Simulation summary

DFT-LDA run on MoNbOsPt in Pmm2 finished: ΔHf = -0.25 eV per atom
r2SCAN meta-GGA run on NaPdIn2 in P4/mmm finished: ΔHf = -0.37 eV per atom
r2SCAN meta-GGA run on ordered As₂Te₁.₅S₁.₅ in P2₁ finished: ΔHf = -0.09 eV per atom
r2SCAN+rVV10 run on AuK₂Sb in R3m finished: ΔHf = -0.47 eV per atom
r2SCAN+rVV10 run on TlMgCl3 in Pm-3m finished: ΔHf = -1.84 eV per atom
r2SCAN+rVV10 run on N₂PoZr₂ in P6₃/mmc finished: ΔHf = -1.57 eV per atom
r2SCAN meta-GGA run on FeH₂Pd₂ in I4/mmm finished: ΔHf = 0.01 eV per atom
r2SCAN+rVV10 run on Al₂As₄MgSi in I-4 finished: ΔHf = -0.47 eV per atom
HSE06 hybrid DFT run on BrLi₁₀N₃ in P-6m2 finished: ΔHf = -0.58 eV per atom
r2SCAN+rVV10 run on elpasolite CLLC finished: ΔHf = -2.53 eV per atom
r2SCAN+rVV10 run on AlAs₂AuLi₂ in Ibam finished: ΔHf = -0.55 eV per atom
r2SCAN meta-GGA run on BaGe₂Mg₂O₇ in C2/c, non-spin-polarized finished: ΔHf = -2.52 eV per atom
r2SCAN meta-GGA run on Hg4In4Pb9 in I4/m finished: ΔHf = 0.02 eV per atom
GGA-PBEsol run on YSnF in P4/nmm finished: ΔHf = -1.90 eV per atom
HSE06 hybrid DFT run on Ca(N3)2 in Fddd finished: ΔHf = -0.06 eV per atom [lab value: formation enthalpy = 46.15 kJ/mol (thermochemical measurement)]
r2SCAN meta-GGA run on TaWB2 in Amm2 finished: ΔHf = -0.64 eV per atom
r2SCAN meta-GGA run on sodium thiocyanate in Pnma finished: ΔHf = -0.45 eV per atom [lab value: formation enthalpy = -39.94 kcal/mol (298 K)]
r2SCAN meta-GGA run on Cl₅KS in P1 finished: ΔHf = -0.78 eV per atom
r2SCAN meta-GGA run on brucite-type cadmium hydroxide finished: ΔHf = -1.16 eV per atom [lab value: formation enthalpy = -560.7 kJ/mol (hexagonal, 298 K)]
r2SCAN meta-GGA run on full-Heusler AlMnNi₂ finished: ΔHf = -0.50 eV per atom [lab value: AlMnNi2 (alloy, Pm-3m): formation enthalpy = -128 kJ/mol, or -0.3317 eV/atom (high-temperature direct reaction calorimetry)]
r2SCAN+rVV10 run on Cl₂Ir₆Y₇ in I4/mmm finished: ΔHf = -1.14 eV per atom
GGA-PBE run on La2Ge in I4/mcm finished: ΔHf = -0.55 eV per atom
r2SCAN+D4 run on HoI₃O₉ in P2₁/c finished: ΔHf = -1.04 eV per atom [lab value: HoI3O9 (phase not stated): formation enthalpy = -1381 kJ/mol, or -1.101 eV/atom (298.15 K)]
r2SCAN+rVV10 run on BiS₅SbZr in Cm finished: ΔHf = -0.85 eV per atom